Ba2ZrTiO6 in Fm-3m, +3% uniaxial strain along [001]
functional: GW (G0W0 from PBE)
calculated smallest direct gap: 3.734 eV

PdNb2S3Se3, free-standing 2D crystal, under an in-plane biaxial strain of +2.4%
functional: r2SCAN
remark: doubtful
workfunction: 5.6 eV

cesium lanthanum sulfide (CsLaS2) in R-3m
functional: HSE06@PBE
calculated energy band gap: 3.4 eV

indium gallium aluminum phosphide (In2GaAl4P7) in Imm2
functional: MACE-MPA-0 (machine-learned potential)
bulk modulus K: 86 GPa

Mg2ZnO3 in P-3m1, -1.2% biaxial strain in the (0001) plane
functional: LDA
orientationally averaged effective hole mass (harmonic average): 1.051 m_0
E_strain: 3.498 meV/atom
average in-plane stress (σxx + σyy)/2 (tensile > 0): -5.034 GPa

anatase-type ZrO2
functional: HSE06
calculated smallest direct gap: 5.856 eV
measured: ZrO2 (monoclinic, P21/c): smallest direct gap 5.3 eV (electron energy loss spectroscopy)

TiTaW2Mo4 in R-3m
functional: SCAN
calculated energy band gap: 0.0 eV

yttrium tantalum oxide (YTaO4) in Cmmm
functional: SevenNet-0 (machine-learned potential)
isotropic shear modulus μ (Hill approximation): 62.83 GPa
isotropic Young's modulus in the Voigt–Reuss–Hill (VRH) scheme: 167.1 GPa
Poisson's ratio νH in the Hill approximation: 0.330
speed of sound (longitudinal, polycrystalline): 6.060 km/s
polycrystalline transverse sound velocity: 3.052 km/s
Debye temperature from elastic constants: 425.8 K
measured: YTaO4 (P2/c): Young's modulus 182 GPa (film, nanoindentation)